[rVV10] TaWS3Te in P3m1: cell volume per atom = 21.0 A^3/atom
[r²SCAN+D3(BJ)-ATM] MgPtPdAu in Pmmm, No. 47: cell volume per atom = 15.6 A^3/atom
[PET-MAD-S 1.6 (machine-learned potential)] AuCu in C2/m: cell volume per atom = 14.6 A^3/atom; vs measured: AuCu (P4/mmm): volume = 14.39 Å³/atom (diffraction)
[HSE06 hybrid DFT] Cd2SnSSe2 in P3m1, No. 156: cell volume per atom = 30.4 A^3/atom
[r2SCAN meta-GGA] HfZr3Ni2Ga6 in R3m, No. 160: cell volume per atom = 16.0 A^3/atom
[rVV10] Ti3Te4S2 in P1: cell volume per atom = 25.8 A^3/atom
[r²SCANh] PbHg3S2Te2 in Amm2, No. 38: cell volume per atom = 30.9 A^3/atom
[DFT-LDA] 1T-HfS2 in P-3m1, No. 164, +1% [1-100] uniaxial strain: cell volume per atom = 20.8 A^3/atom
[r2SCAN meta-GGA] Mg4La2Zn3Hg in Amm2, No. 38: cell volume per atom = 23.6 A^3/atom
[HISS] Li2O in P42/mnm: cell volume per atom = 9.2 A^3/atom; vs measured: Li2O (Fm-3m): volume = 8.19 Å³/atom (diffraction)
[r2SCAN meta-GGA] Cu4SiGeTe6 in Cm, No. 8: cell volume per atom = 26.4 A^3/atom
[PET-OMat-S (machine-learned potential)] HZnOF in Pnma, No. 62: cell volume per atom = 9.9 A^3/atom; vs measured: volume = 9.38 Å³/atom (diffraction)
[r²SCAN+D3(BJ)-ATM] Ca3MgSc2Ag6 in I4mm, No. 107: cell volume per atom = 21.7 A^3/atom
[r²SCAN+D3(BJ)] VSeCl in P21/m (remark: doubtful: it relaxed to a cell whose proportions differ from the given one's by over 8%): cell volume per atom = 21.5 A^3/atom
[DFT (PBEsol)] BeHg4S4Se in R3m: cell volume per atom = 23.7 A^3/atom
[r2SCAN meta-GGA] RbKCa2Sb2 in P4mm: cell volume per atom = 40.2 A^3/atom
[PET-OMat-S (machine-learned potential)] Cu5Ga in Cmmm: cell volume per atom = 12.3 A^3/atom
[DFT (PBEsol)] MoSe2 in Pnnm, No. 58: cell volume per atom = 18.7 A^3/atom
[DFT (PBEsol)] MgAuCu2 in I-4m2, No. 119: cell volume per atom = 14.2 A^3/atom
[DFT (PBEsol)] AlN in P42/mnm, No. 136: cell volume per atom = 10.9 A^3/atom; vs measured: AlN (P63mc): volume = 10.43 Å³/atom (diffraction)
[DFT (PBEsol)] Na2HgO2 in I4/mmm, -1.5% uniaxial strain along [100]: cell volume per atom = 15.3 A^3/atom; vs measured: unstrained Na2HgO2 (I4/mmm): volume = 15.49 Å³/atom (diffraction)
[MS0] LiMoOsAl in F-43m, No. 216, -2.4% biaxial strain parallel to (001): cell volume per atom = 13.3 A^3/atom
[r2SCAN meta-GGA] Ga4NP2As in R3m, No. 160, at a pressure of 6 GPa: cell volume per atom = 17.5 A^3/atom
[r2SCAN meta-GGA] Ga4N3Sb in P3m1: cell volume per atom = 15.6 A^3/atom